{"formula": "MnI2", "case": "sheet", "xc": "PBE+D2", "remark": "not the ground state; doubtful: it includes the strain energy of another functional's geometry", "E_form [eV/atom]": -0.71}
{"formula": "γ-Si3N4", "sg": "Fd-3m", "measured": "formation enthalpy = -776 kJ/mol (powder, oxide melt drop solution calorimetry)", "xc": "PET-OMat-S (machine-learned potential)", "E_form [eV/atom]": -1.01}